Calculated properties

Bi3O3SF [Cmc21] / r2SCAN+rVV10 / atomic volume: 16.4 Å³ per atom
Cs2CoO3 [Cm] / r2SCAN+U / atomic volume: 22.8 Å³ per atom
Gd₂Mn₂Cl (gadolinium manganese chloride) [P6₃/mmc, No. 194] / r2SCAN+rVV10 / atomic volume: 22.2 Å³ per atom
La₃CO₂I₃ [C2/m, No. 12] / r2SCAN+rVV10 / atomic volume: 26.6 Å³ per atom
KLi₃TiO₄ (potassium lithium titanium oxide) [Fmm2, No. 42] / r2SCANh / atomic volume: 12.1 Å³ per atom
SrCa5P4 [P-3m1] / HSE / atomic volume: 27.6 Å³ per atom
Sc₂SnC (scandium tin carbide) [P6₃/mmc, No. 194] / r²SCAN / atomic volume: 18.3 Å³ per atom
PtRh₂O₄ (platinum rhodium oxide) [R3̄m, No. 166] / r2SCAN+rVV10 / atomic volume: 11.5 Å³ per atom
MgV₂Te₂Se [Ama2, No. 40] / r2SCAN+rVV10 / atomic volume: 22.1 Å³ per atom
Li₃NbS₄ (lithium niobium sulfide) [I4̄2m, No. 121] / r²SCAN / atomic volume: 21.8 Å³ per atom
Rb₃EuO₃ (rubidium europium oxide) [C2/m, No. 12] / r²SCAN / atomic volume: 24.2 Å³ per atom
Ra₂VWO₆ (radium vanadium tungsten oxide) [Fm3̄m, No. 225] / r2SCAN+U / atomic volume: 14.0 Å³ per atom
ZrMnIr2 [Fm-3m] / GGA-PBEsol / atomic volume: 15.6 Å³ per atom
W₈Os₂C₇ (tungsten osmium carbide) [R3̄m, No. 166] / r²SCAN / atomic volume: 11.2 Å³ per atom
Cd(OH)2 [P-3m1] / r2SCAN+rVV10 / atomic volume: 9.7 Å³ per atom; vs experiment: Cd(OH)2 (Cm): volume 9.85 Å³/atom (diffraction)
TiV₂Ge₃Sb₃ [P4/nmm, No. 129] / r²SCAN / atomic volume: 17.8 Å³ per atom
half-Heusler TmPdSb / GGA-PBE / atomic volume: 23.4 Å³ per atom
Rb₂MgCrF₆ (rubidium magnesium chromium fluoride) [P4/mmm, No. 123] / HSE / atomic volume: 14.5 Å³ per atom
Ba₂BC₂ [I4/mmm, No. 139] / GGA-PBE / atomic volume: 21.3 Å³ per atom
Ca₂CuZn₂Sb₃ (calcium copper zinc antimonide) [P6₃/mmc, No. 194] / HSE / atomic volume: 25.0 Å³ per atom
Ba3AgCoFeO8 [Cm] / r2SCAN+U / atomic volume: 15.6 Å³ per atom
LiBaP (lithium barium phosphide) [P6₃/mmc, No. 194] / r2SCAN+rVV10 / atomic volume: 25.4 Å³ per atom
Pb₂BrF₃ [P31m, No. 157] / GGA-PBE / atomic volume: 21.2 Å³ per atom
KIrSe2 [R-3m] / GGA-PBE / atomic volume: 23.5 Å³ per atom
BaC₄O₄ [I4/mcm, No. 140] / PBE0 / atomic volume: 14.1 Å³ per atom; vs experiment: volume 13.94 Å³/atom (diffraction)
dibasic lead sulfate (Pb₃O₂(SO₄)) [P2₁/m, No. 11] / r2SCAN+rVV10 / atomic volume: 16.5 Å³ per atom; vs experiment: volume 16.23 Å³/atom (diffraction)
g-C₃N₄ [P6̄m2, No. 187] / r2SCAN+rVV10 / atomic volume: 8.7 Å³ per atom
RbKMnCl₅ (rubidium potassium manganese chloride) [Pmmm, No. 47] / r2SCAN+U / atomic volume: 29.9 Å³ per atom
K₉Pb intermetallic [P3̄m1, No. 164], NM calculation / r²SCAN / atomic volume: 71.3 Å³ per atom
Tl₃VO₆ (thallium vanadium oxide) [Cm, No. 8] / r2SCAN+rVV10 / atomic volume: 17.5 Å³ per atom
Ba5In2Sn [I4/mcm] / r2SCAN+rVV10 / atomic volume: 43.5 Å³ per atom
Rb₂Nb₃Tc₃Te₆ (rubidium niobium technetium telluride) [Pm, No. 6] / r²SCAN / atomic volume: 29.0 Å³ per atom